formula  symmetry  system  method  remark  result  experiment
ordered SnS0.25Se0.25Te0.5  P2/m, No. 10  -  MACE-MPA-0 (machine-learned potential)  -  bulk modulus 43 GPa  -
HfTa2WC4 (hafnium tantalum tungsten carbide)  R3m, No. 160  (0001) in-plane biaxial strain of -1%  r2SCAN  -  average volume per atom 11.1 Å^3/atom  -
CuPt-ordered In0.5Ga0.5Sb  -  [0001] axis strained uniaxially by +2.4%  PBE  -  mean strain normal to the load axis -0.463 %  -
monoclinic tungsten diphosphide  -  under an applied pressure of 4.5 GPa  PBE  -  electronic density of states near the Fermi level (within about 0.2 eV) 0.277 states/eV per atom  -
VCoAg intermetallic  Imm2, No. 44  (001) in-plane biaxial strain of +1.5%  LAK  doubtful  electronic density of states near the Fermi level (within about 0.2 eV) 0.878 states/eV per atom; mean magnitude of the group velocity on the Fermi surface 1.957 10⁵ m/s  -
Fe5Co2PdNi2 intermetallic  P4/mmm, No. 123  -  PET-OMat-S (machine-learned potential)  -  elastic tensor component C11 148.1 GPa; elastic tensor component C12 185.1 GPa; elastic tensor component C13 141.1 GPa; elastic tensor component C33 228.0 GPa; elastic tensor component C44 93.24 GPa  -
Ta2Nb3C2N3  Amm2  -1% biaxial strain in the (001) plane  r2SCAN  -  a 2.840 Å; unit cell dimension b 2.964 Å; cell parameter along the c axis 26.01 Å; ρ_calc 10.72 g/cm3; ⟨dNN⟩ 2.221 Å; shortest N nearest-neighbour distance 2.192 Å  -
MoHfTe4  P-6m2  -  LDA  -  electronic density of states near the Fermi level (within about 0.2 eV) 0.308 states/eV per atom  -
rutile niobium dioxide  P42/mnm, No. 136  under an applied pressure of 4 GPa  rSCAN  -  electronic density of states near the Fermi level (within about 0.2 eV) 0.461 states/eV per atom  -
Mo3S5Se  -  sheet  PW91  doubtful  VBM depth below vacuum 5.70 eV  -
Rb2Co3S4  Fmmm  -  PBEsol  -  computed band gap Eg 0.77 eV  -
HgFeAl4Se8 (mercury iron aluminum selenide)  F-43m, No. 216  -  r2SCAN  -  maximum local spin moment 3.311 μ_B  -
SnHfO4 (tin hafnium oxide)  P-421m, No. 113  -  HSE06@PBE  -  computed band gap Eg 4.42 eV  -
Fe2Co3Cu3 intermetallic  P-4m2, No. 115  -  PBEsol  -  computed band gap Eg 0.00 eV  -
ordered Ga0.375Al0.625N  Cm, No. 8  (001) biaxial strain, ε∥ = -1.5%, ε⊥ = 0  PBE  -  electron band mass 0.31 mₑ  -
V8CN  P4/mmm, No. 123  -  r2SCAN  doubtful: it includes the strain energy of another functional's geometry  ΔEf -0.36 eV per atom  -
NbTa3Co8  P3m1  -  MACE-MPA-0 (machine-learned potential)  -  elastic tensor component C44 56.32 GPa  -
WReO6 (tungsten rhenium oxide)  P4/mmm, No. 123  (001) in-plane biaxial strain of +0.75%  PBE  -  a 5.414 Å; cell parameter along the c axis 3.794 Å; ρ_calc 6.958 g/cm3; ⟨dNN⟩ 1.894 Å; shortest W nearest-neighbour distance 1.897 Å; maximum first-shell bond length around tungsten 1.936 Å  -
ordered Sn0.25Si0.25Ge0.5  P3m1, No. 156  under an applied pressure of 1.5 GPa  PBE  -  computed band gap Eg 0.00 eV  -
KSnSb (potassium tin antimonide)  P63mc, No. 186  -  MS2  -  average volume per atom 36.2 Å^3/atom  volume 35.89 Å³/atom (diffraction)
TaHfW2N4 (tantalum hafnium tungsten nitride)  Pmm2, No. 25  ordered, space group Pmm2, 67% unlike pairs  r2SCAN  -  electronic density of states near the Fermi level (within about 0.4 eV) 0.236 states/eV per atom; total energy minus that of the Pmm2 configuration in which 44% of pairs are unlike -24.51 meV/atom  -
Ta3GeO8  I-42m  -  PBEsol  -  frequency of the lowest Γ-point optical mode (negative values denote imaginary frequencies) -111.8 cm^-1  -
rocksalt magnesium telluride  -  under an applied pressure of 3 GPa  LDA  -  ΔH relative to the wurtzite (B4) phase -108.1 meV/atom  -
ScNbSe4 (scandium niobium selenide)  P-6m2, No. 187  -  LDA  -  ΔEf -0.94 eV per atom  -
MgCdZn2O4  Pm  -  LDA  -  hole eff. mass (directional harmonic avg.) 0.539 mₑ  -
ordered In0.8Ga0.2P  R3m, No. 160  -  LDA  -  computed band gap Eg 0.26 eV  In0.8Ga0.2P (alloy, F-43m): band gap 1.54 eV (single crystal, 300 K, direct, absorption)
AuBr  -  sheet  revTPSS  -  conduction band minimum below the vacuum level 5.52 eV  -
ordered Ga0.5Al0.5P  Cm, No. 8  +2.4% [010] uniaxial strain, lateral dimensions fixed  PBEsol+D3(BJ)  -  hole eff. mass (directional harmonic avg.) 0.339 mₑ  -
ordered AsTeCl0.5I0.5  P3m1, No. 156  -  PBE+D3(BJ)  -  bulk modulus 29 GPa  -
Rb5CuSe3 (rubidium copper selenide)  P-62m, No. 189  -  PBE  -  a 9.105 Å; cell parameter along the c axis 5.189 Å; ρ_calc 3.244 g/cm3; ⟨dNN⟩ 3.003 Å; shortest Rb nearest-neighbour distance 3.368 Å; maximum first-shell bond length around rubidium 3.535 Å  -
magnesia  P63mc, No. 186  -  MACE-MPA-0+D3(BJ) (machine-learned potential)  -  average volume per atom 11.9 Å^3/atom  MgO (Fm-3m): volume 9.33 Å³/atom (diffraction)
CaHfO2S  P4/mmm, No. 123  under an applied pressure of 3 GPa  PBE  -  average volume per atom 16.8 Å^3/atom  -